First-principles data

GaLaSn (No. 9)
functional: DFT (r2SCAN)
ε<sub>2</sub>^inter(0.5 eV): 51
ε<sub>2</sub>^inter(0.75 eV): 47
ε<sub>2</sub>^inter(1 eV): 35
ε<sub>2</sub>^inter(1.25 eV): 29
ε<sub>2</sub>^inter(1.5 eV): 21
ε<sub>2</sub>^inter(2 eV): 21

AgIn<sub>2</sub>Mg (No. 139)
functional: DFT (r2SCAN)
mean atoms-in-molecules (AIM) basin volume for Mg: 7.2 Å³
mean atoms-in-molecules (AIM) basin volume for Ag: 24.0 Å³
mean atoms-in-molecules (AIM) basin volume for In: 27.5 Å³

Mg<sub>2</sub>O<sub>4</sub>Sn (No. 55)
functional: DFT (r2SCAN)
modulus of elasticity in shear: 89.9 GPa
elastic modulus: 224 GPa
Poisson coefficient: 0.25
volumetric mass density: 4.95 g/cm^3
bulk modulus: 149 GPa
elastic anisotropy index Aᵁ: 0.76
lab value: Mg2O4Sn (Fd-3m): density = 4.74 g/cm³

CH<sub>5</sub>NaO<sub>6</sub>P<sub>2</sub> (No. 14)
functional: r2SCAN+rVV10
V/N: 10.0 Å3/atom
lab value: volume = 10.54 Å³/atom (293 K, diffraction)

CuInZrTe3 (Cmcm)
functional: r2SCAN+rVV10
ε<sub>2</sub>^inter(0.5 eV): 11
ε<sub>2</sub>^inter(0.75 eV): 12
ε<sub>2</sub>^inter(1 eV): 10
ε<sub>2</sub>^inter(1.25 eV): 10
ε<sub>2</sub>^inter(1.5 eV): 15
ε<sub>2</sub>^inter(2 eV): 20

Zr3RhGa3 (Cmcm)
functional: DFT (r2SCAN)
unscreened Drude plasma energy: 3.48 eV
lowest principal unscreened plasma frequency: 2.70 eV
lowest volume plasmon energy E<sub>p</sub>: 16.42 eV
−Re(ε)/Im(ε) at a wavelength of 633 nm: 0.19
solar-weighted absorptance of an optically thick sample: 43 %
visible light transmission (VLT) through a 10 nm film: 32 %

Cu2MgSiS4 (I-42m)
functional: DFT (r2SCAN)
size of the Mg NMR quadrupolar coupling C<sub>Q</sub>: 6.55 MHz
maximum magnesium nuclear quadrupole resonance (NQR) frequency: 1.97 MHz
main component V<sub>zz</sub> of the EFG tensor at Si: -0.021 ×10²¹ V/m²
Si quadrupolar asymmetry parameter η<sub>Q</sub>: 0.00
main component V<sub>zz</sub> of the EFG tensor at S: 10.1 ×10²¹ V/m²
S quadrupolar asymmetry parameter η<sub>Q</sub>: 0.16

AgBa<sub>2</sub>Ge (No. 11)
functional: DFT (r2SCAN)
plasma frequency: 2.10 eV
v<sub>F</sub>,rms: 2.97 ×10⁵ m/s
resistivity–mean free path product (ρλ): 35.4 ×10⁻¹⁶ Ω m²
lowest free-carrier plasma energy: 1.56 eV
ħω_p (max): 2.84 eV
resistivity–mean free path product along the best axis: 19.7 ×10⁻¹⁶ Ω m²

GdAlCO (R-3m)
functional: DFT (r2SCAN)
effective mass of conduction electrons within the a–b plane: 0.25 m₀
effective electron mass in the c direction: 3.5 m₀

NpO<sub>6</sub>SrZr (No. 163)
functional: r2SCAN shifted to the HSE06 gap
direct-transition absorption onset at α = 1 × 10⁴ cm⁻¹: 4.06 eV
computed energy difference ΔE (absorption onset minus band gap): 0.18 eV
direct-transition absorption onset at α = 10 × 10⁴ cm⁻¹: 5.06 eV
optical absorption coefficient for vertical transitions at a wavelength of 589 nm: 0.00 per μm
maximum theoretical PV efficiency for a 0.5-micrometer-thick absorber (direct absorption only): 0.0 %

Pd13Te2 (P-1)
functional: DFT (r2SCAN)
distance between the nearest palladium and tellurium atoms: 2.66 Å
distance between nearest palladium atoms: 2.76 Å

AlCu<sub>3</sub> (No. 194)
functional: DFT (r2SCAN)
unscreened Drude plasma energy: 8.24 eV
−Re(ε)/Im(ε) at a wavelength of 633 nm: 2.8
solar-weighted absorptance of an optically thick sample: 22 %
visible light transmission (VLT) through a 10 nm film: 51 %
avg. Im ε<sub>inter</sub> for λ from 800 to 2500 nm: 20

AlCaLa<sub>2</sub>N (No. 123)
functional: r2SCAN+rVV10
average QTAIM charge of Ca: 1.31 e
average QTAIM charge of La: 1.31 e
average QTAIM charge of Al: -2.05 e
average QTAIM charge of N: -1.89 e

Fr3MnBr5 (I4/mcm)
functional: r2SCAN+U+rVV10 shifted to the HSE06 gap
refractive index in the long-wavelength limit: 1.74
ε<sub>∞</sub>: 3.03
real refractive index (589 nm): 1.77
long-wavelength birefringence: 0.001
birefringence at a wavelength of 589 nm: 0.001
ν<sub>d</sub>: 35

Br<sub>8</sub>Pb<sub>2</sub>TlY (No. 10)
functional: r2SCAN+rVV10
density-of-states mass of conduction electrons: 1.8 m₀
CB effective density of states at 300 K: 6.2e+19 cm⁻³
energy difference between the first and second conduction bands: 0.17 eV
hole effective mass: 1.0 m₀
hole density-of-states effective mass: 2.0 m₀
hole effective density of states (Nv) at 300 K: 7.1e+19 cm⁻³

monoclinic KYGeS3 (P21/m, monoclinic)
functional: r2SCAN+rVV10
main component V<sub>zz</sub> of the EFG tensor at K: -1.41 ×10²¹ V/m²
K quadrupolar asymmetry parameter η<sub>Q</sub>: 0.03
size of the K NMR quadrupolar coupling C<sub>Q</sub>: 2.05 MHz
maximum potassium nuclear quadrupole resonance (NQR) frequency: 1.03 MHz
main component V<sub>zz</sub> of the EFG tensor at Y: 1.61 ×10²¹ V/m²
Y quadrupolar asymmetry parameter η<sub>Q</sub>: 0.86

Al<sub>3</sub>Cu<sub>2</sub>NiSc<sub>2</sub>Y (No. 38)
functional: DFT (r2SCAN)
Y 4d partial density of states at the Fermi level per eV per Y atom: 0.96
Sc 3d partial density of states at the Fermi level per eV per Sc atom: 1.03
Ni 3d partial density of states at the Fermi level per eV per Ni atom: 0.43
Cu 3d partial density of states at the Fermi level per eV per Cu atom: 0.12
Al 3p partial density of states at the Fermi level per eV per Al atom: 0.54

Ca<sub>5</sub>PbSe<sub>6</sub> (No. 12)
functional: r2SCAN+rVV10
effective mass of electrons in the [101] direction: 0.40 m₀
electron effective mass m<sub>e</sub>* along the b direction: 0.42 m₀
effective mass of electrons in the [10−1] direction: 0.53 m₀

Hg3In2Se6 (R3)
functional: r2SCAN+rVV10
distance between the nearest mercury and selenium atoms: 2.57 Å
distance between the nearest indium and selenium atoms: 2.59 Å

Br<sub>2</sub>Cl<sub>2</sub>Na<sub>2</sub>Sr (No. 12)
functional: r2SCAN+rVV10
main component V<sub>zz</sub> of the EFG tensor at Na: -0.35 ×10²¹ V/m²
Na quadrupolar asymmetry parameter η<sub>Q</sub>: 0.83
size of the Na NMR quadrupolar coupling C<sub>Q</sub>: 0.887 MHz
maximum sodium nuclear quadrupole resonance (NQR) frequency: 0.492 MHz
main component V<sub>zz</sub> of the EFG tensor at Sr: -3.60 ×10²¹ V/m²
Sr quadrupolar asymmetry parameter η<sub>Q</sub>: 0.71

CuSc<sub>4</sub>Zn (No. 123)
functional: DFT (r2SCAN)
absorption cross section per unit volume of a small sphere in water from 400 to 700 nm: 23 μm²/μm³
absorption cross section per unit volume of a small sphere in water from 700 to 1350 nm: 7.3 μm²/μm³

ClFeO<sub>5</sub>Te<sub>2</sub> (No. 14)
functional: r2SCAN+U+rVV10
V/N: 16.0 Å3/atom
lab value: volume = 16.14 Å³/atom (291 K, diffraction)

RhSc<sub>3</sub>Te<sub>2</sub>Zr<sub>3</sub> (No. 189)
functional: DFT (r2SCAN)
distance between the nearest zirconium and rhodium atoms: 2.67 Å
distance between the nearest scandium and tellurium atoms: 3.03 Å
distance between the nearest zirconium and tellurium atoms: 3.03 Å

CuGe<sub>4</sub>Sr<sub>2</sub>Zn<sub>3</sub> (No. 115)
functional: DFT (r2SCAN)
elastic stiffness constant C<sub>11</sub>: 112 GPa
elastic stiffness constant C<sub>12</sub>: 39.8 GPa
elastic stiffness constant C<sub>13</sub>: 49.8 GPa
elastic stiffness constant C<sub>33</sub>: 113 GPa
elastic stiffness constant C<sub>44</sub>: 29.1 GPa
elastic stiffness constant C<sub>66</sub>: 38.7 GPa

MoNb<sub>2</sub>Ti<sub>3</sub> (No. 11)
functional: DFT (r2SCAN)
spectral width of the hyperbolic regime: 0.00 eV
avg. Im ε<sub>inter</sub> for λ from 800 to 2500 nm: 66

CKO<sub>7</sub>PV (No. 4)
functional: r2SCAN+U
μ_V: 0.81 μB

C<sub>22</sub>H<sub>24</sub>CoN<sub>4</sub>O<sub>8</sub> (No. 2)
functional: r2SCAN+rVV10
effective mass of electrons in the [1−1−1] direction: 4.5 m₀

CrF<sub>6</sub>MnRb (No. 149)
functional: hybrid DFT (HSE06)
largest magnitude of the magnetisation integrated over one Mn-centred atomic sphere: 4.29 μB
largest magnitude of the magnetisation integrated over one Cr-centred atomic sphere: 2.45 μB

ClMgO<sub>2</sub>Sb (No. 11)
functional: r2SCAN+rVV10 shifted to the HSE06 gap
real part of the refractive index at 589 nm with the electric field 26° off the a axis: 2.00
refractive index along the b axis at 589 nm: 2.10
n at 589 nm along the indicatrix axis 16° from the crystallographic c axis: 2.12

RhIr2 (P4/mmm)
functional: DFT (r2SCAN)
Rh 4d partial density of states at the Fermi level per eV per Rh atom: 1.00
Ir 5d partial density of states at the Fermi level per eV per Ir atom: 0.90

Ga<sub>2</sub>LaRu<sub>2</sub>Y (No. 164)
functional: DFT (r2SCAN)
spectral width of the hyperbolic regime: 0.00 eV
avg. Im ε<sub>inter</sub> for λ from 800 to 2500 nm: 37

S<sub>3</sub>Sn<sub>2</sub>Tl<sub>2</sub> (No. 15)
functional: r2SCAN+rVV10 shifted to the HSE06 gap
computed energy difference ΔE (absorption onset minus band gap): 0.32 eV
direct-transition absorption onset at α = 10 × 10⁴ cm⁻¹: 2.19 eV
optical absorption coefficient for vertical transitions at a wavelength of 589 nm: 6.5 per μm
maximum theoretical PV efficiency for a 0.5-micrometer-thick absorber (direct absorption only): 20.5 %